Computed values

Within CHGNet 0.3.0 (machine-learned potential), NbPt3 (space group Pm-3m) is found to have a volume of 16.0 Å³/atom. In the lab, NbPt3 (P21/m) shows a volume of 15.35 Å³/atom (diffraction).

LiPtIn2 (space group Fm-3m) was studied in MS2, where its volume equals 17.1 Å³/atom.

Ba3V2O8 (space group R-3m) (-1% (0001) biaxial strain) was studied in HSE06, where its volume equals 15.7 Å³/atom. As measured, unstrained Ba3V2O8 (R-3m) has a volume of 15.70 Å³/atom (diffraction).

Within PBEsol, L12 Pd3Sn (space group Pm-3m) is found to have a volume of 15.7 Å³/atom. Experiment gives it a volume of 15.71 Å³/atom (diffraction).

Within PBEsol, V6C3N (space group R3) is found to have a volume of 9.9 Å³/atom.

MgZnS2 (space group P-4m2) (+2% (001) biaxial strain) was studied in PBEsol, where its volume equals 21.1 Å³/atom.

Within PBEsol, RbAg2AuS2 (space group C2/m) is found to have a volume of 27.5 Å³/atom.

anatase (TiO2) (+0.8% (001) biaxial strain) was studied in LDA, where its volume equals 11.1 Å³/atom. Experimentally, unstrained TiO2 (I41/amd) has a volume of 12.01 Å³/atom (diffraction).

Within PET-MAD-S 1.6 (machine-learned potential), Cd2STe (space group P-4m2) is found to have a volume of 30.0 Å³/atom.

Within MACE-MPA-0 (machine-learned potential), Cd5MgS4Te2 (space group P3m1) is found to have a volume of 29.1 Å³/atom.

Within PBEsol, Mg4HgSeTe4 (space group Imm2) is found to have a volume of 32.2 Å³/atom.

SrBeSbH (space group P3m1) was studied in r2SCAN, where its volume equals 19.2 Å³/atom.